Computed values

At the DFT (r2SCAN) level, the (010) surface of monoclinic Sr3In4Ga2 (C2/m, #12) (9.7 Å slab) shows a work function of 3.62 eV.

According to TM, trigonal HgZn2S3 (P3m1, #156) has an electron effective mass of 0.12 m_e.

At the DFT (r2SCAN) level, Ag substituting for Po in Hg2PoTe (P4/mmm) (1 in 8) shows a lattice constant a of 4.350 Å, a lattice constant c of 6.149 Å, a mean distance from the doped site to its 6 nearest neighbours of 2.975 Å and a change in volume per atom of -1.139 %.

According to hybrid DFT (HSE06), a neutral Li interstitial in Cs2SrMnBr6 (P-3m1) (30-atom cell, from the pure elements) (remark: doubtful: it includes the strain energy of another functional's geometry) has a formation energy of 0.72 eV.

At the PET-OMat-S (machine-learned potential) level, Ta3NbP4 (Imm2) shows a volume of 16.0 Å³/atom.

At the r²SCAN+D3(BJ) level, the (110) surface of tetragonal TaPt (P4/nmm, #129) (7.1 Å slab) shows a surface energy of 2.61 J/m2.

According to hybrid DFT (HSE06), As substituting for Se (site 2 of 3) in Mg2CdSe3 (Cc) (1 in 18) has a calculated widest gap near the Fermi level of 1.313 eV, a calculated gap between filled and empty levels of 1.047 eV, a net spin moment of the cell of 1 μB and a largest spin moment on one atom of 0.332 μB.

According to hybrid DFT (HSE06), monoclinic ordered MoS0.5Te0.75Se0.75 (Pm, #6) has a calculated band gap of 1.06 eV.

At the HSE06+D3(BJ) level, the Te_{Cl} defect (2-fold site) in triclinic H4CdCN2OCl2 (P-1, #2) (1 out of 8) shows a calculated widest gap near the Fermi level of 2.483 eV, a calculated gap between filled and empty levels of 1.502 eV, a net spin moment of the cell of 1 μB and a largest spin moment on one atom of 0.413 μB.

According to B3PW91, rhombohedral CoPtF6 (R-3, #148) has a calculated widest gap near the Fermi level of 3.396 eV, a calculated gap between filled and empty levels of 3.396 eV and a largest spin moment on one atom of 2.757 μB.

At the r²SCAN+SOC level, a neutral La-on-Ga antisite (9-fold site) in LaPt6Ga4 (P-6m2) (33-atom cell) shows a density of states within about 0.4 eV of the Fermi level of 0.363 states/eV per atom.

According to DFT (r2SCAN), the Bi_{Sn} defect in orthorhombic La5Ir2Sn (Fmmm, #69) (1 out of 4) has a substitution energy of -0.42 eV.

According to hybrid DFT (HSE06), the (11-20) surface of rhombohedral KInSbH (R3m, #160) (13.6 Å slab) has a distance between the film's outermost nuclei of 12.12 Å and a shortest distance between two atoms of 1.815 Å.

At the r²SCAN+SOC level, tetragonal Mg2Sc2Pd3Pt9 (I4/mmm, #139) (remark: doubtful: it includes the strain energy of another functional's geometry) shows a formation energy of -0.80 eV/atom.

At the DFT (PBEsol) level, stannite Cu2HgGeTe4 (I-42m) shows a lattice constant a of 6.133 Å and a lattice constant c of 11.90 Å. In the lab, Cu2HgGeTe4 (I-42m) shows a = 6.11 Å.

At the DD-RSH-CAM level, V substituting for Bi in rhombohedral BiFeO3 (R3c) (1 in 8) shows a calculated gap between filled and empty levels of 3.731 eV, a net spin moment of the cell of 2 μB and a largest spin moment on one atom of 4.335 μB.

According to r²SCAN+D3(BJ), monoclinic As2Te2S (C2/m, #12) (remark: doubtful: the gap is so narrow that the bands may be inverted) has a hole mass (harmonic mean over directions) of 0.120 m_e.

At the hybrid DFT (HSE06) level, the neutral Vac_{Ti} defect in a sheet of ZrTi2SnSe8 (supercell of 24 atoms) shows an ionization potential of 6.28 eV.

According to HSE12, the (100) surface of orthorhombic RhPt5 (Cmmm, #65) (7.8 Å slab) has a calculated band gap of 0.00 eV.

At the HISS level, the Ag_{Cu} defect (site 4 of 5) in hexagonal RuCo4Cu9 (P-6m2, #187) (dopant: Ag, 11.1%) shows a density of states within about 0.4 eV of the Fermi level of 0.292 states/eV per atom, a spin polarisation near the Fermi level of -16.74 %, a net spin moment of the cell of 8.952 μB and a largest spin moment on one atom of 1.963 μB.

According to HSEsol, the (001) surface of tetragonal MnNi2 (I41/amd, #141) (21.5 Å slab) has a magnetic moment of 1.74 μB/atom.

According to DFT (r2SCAN), the Mg_{Zn} defect (site 1 of 2) in orthorhombic SrZn3 (Pmmn, #59) (dopant: Mg, 8.33%) has a lattice constant a of 4.371 Å, a lattice constant b of 6.918 Å, a lattice constant c of 6.065 Å, a mean distance from the doped site to its 6 nearest neighbours of 2.707 Å and a change in volume per atom of 2.812 %.

According to DFT (PBEsol), trigonal V4CP2N (P-3m1, #164) has a density of states within about 0.4 eV of the Fermi level of 0.611 states/eV per atom.

At the mBEEF level, a (110)-oriented film of Y3Zn2Ga (thickness ~8 Å, Sn replacing the outermost Ga atoms) shows a work function of 3.88 eV.